formula & symmetry & functional & result \\
\hline
SrZnF4 & I41/a & a Pourbaix diagram (r2SCAN, with tabulated energies of ions and oxides) & maximum fraction of atoms other than O and H dissolved or released as gas at pH 5 to 9 and 0.6 to 1 V 100 %; Pilling–Bedworth-type ratio (O-containing solid product volume over parent volume) at the point of lowest stability in the pH 5 to 9, 0.6 to 1 V window 0.3; max. ΔG_pbx (pH 5 to 9, 0.6 to 1 V) 0.28 eV/atom; base-10 logarithm of the highest molal solubility between pH 5 and 9 and between 0.6 and 1 V 0.00 \\
I₂O₄Pb₃Te & Amm2, No. 38 & a Pourbaix diagram (r2SCAN, with tabulated energies of ions and oxides) & maximum fraction of atoms other than O and H dissolved or released as gas at pH 5 to 9 and 0.6 to 1 V 100 %; Pilling–Bedworth-type ratio (O-containing solid product volume over parent volume) at the point of lowest stability in the pH 5 to 9, 0.6 to 1 V window 0.4; max. ΔG_pbx (pH 5 to 9, 0.6 to 1 V) 0.10 eV/atom \\
MoO₅Pb₂ & C2/m, No. 12 & a Pourbaix diagram (r2SCAN, with tabulated energies of ions and oxides) & maximum fraction of atoms other than O and H dissolved or released as gas at pH 5 to 9 and 0.6 to 1 V 33 %; Pilling–Bedworth-type ratio (O-containing solid product volume over parent volume) at the point of lowest stability in the pH 5 to 9, 0.6 to 1 V window 0.6; max. ΔG_pbx (pH 5 to 9, 0.6 to 1 V) 0.06 eV/atom; base-10 logarithm of the highest molal solubility between pH 5 and 9 and between 0.6 and 1 V 0.00 \\
Cd₂O₇Sb₂ & Fd3̄m, No. 227 & a Pourbaix diagram (r2SCAN, with tabulated energies of ions and oxides) & maximum fraction of atoms other than O and H dissolved or released as gas at pH 5 to 9 and 0.6 to 1 V 50 %; Pilling–Bedworth-type ratio (O-containing solid product volume over parent volume) at the point of lowest stability in the pH 5 to 9, 0.6 to 1 V window 0.6; max. ΔG_pbx (pH 5 to 9, 0.6 to 1 V) 0.01 eV/atom; base-10 logarithm of the highest molal solubility between pH 5 and 9 and between 0.6 and 1 V -5.0 \\
beta-O₈P₂Pb₃ & R3̄m, No. 166 & a Pourbaix diagram (r2SCAN+rVV10, with tabulated energies of ions and oxides) & maximum fraction of atoms other than O and H dissolved or released as gas at pH 5 to 9 and 0.6 to 1 V 0.0 %; Pilling–Bedworth-type ratio (O-containing solid product volume over parent volume) at the point of lowest stability in the pH 5 to 9, 0.6 to 1 V window 0.0; max. ΔG_pbx (pH 5 to 9, 0.6 to 1 V) 0.00 eV/atom; base-10 logarithm of the highest molal solubility between pH 5 and 9 and between 0.6 and 1 V -6.4 \\
O₆Pb₃S & P2₁/m, No. 11 & a Pourbaix diagram (r2SCAN+rVV10, with tabulated energies of ions and oxides) & maximum fraction of atoms other than O and H dissolved or released as gas at pH 5 to 9 and 0.6 to 1 V 100 %; Pilling–Bedworth-type ratio (O-containing solid product volume over parent volume) at the point of lowest stability in the pH 5 to 9, 0.6 to 1 V window 0.0; max. ΔG_pbx (pH 5 to 9, 0.6 to 1 V) 0.10 eV/atom; base-10 logarithm of the highest molal solubility between pH 5 and 9 and between 0.6 and 1 V 0.00 \\
cubic perovskite MoO₃Pb & Pm3̄m, No. 221 & a Pourbaix diagram (r2SCAN, with tabulated energies of ions and oxides) & maximum fraction of atoms other than O and H dissolved or released as gas at pH 5 to 9 and 0.6 to 1 V 0.0 %; Pilling–Bedworth-type ratio (O-containing solid product volume over parent volume) at the point of lowest stability in the pH 5 to 9, 0.6 to 1 V window 1.4; max. ΔG_pbx (pH 5 to 9, 0.6 to 1 V) 0.46 eV/atom \\
cotunnite F₂Sr & - & a Pourbaix diagram (r2SCAN, with tabulated energies of ions and oxides) & maximum fraction of atoms other than O and H dissolved or released as gas at pH 5 to 9 and 0.6 to 1 V 100 %; Pilling–Bedworth-type ratio (O-containing solid product volume over parent volume) at the point of lowest stability in the pH 5 to 9, 0.6 to 1 V window 0.0; max. ΔG_pbx (pH 5 to 9, 0.6 to 1 V) 0.21 eV/atom; base-10 logarithm of the highest molal solubility between pH 5 and 9 and between 0.6 and 1 V -2.5 \\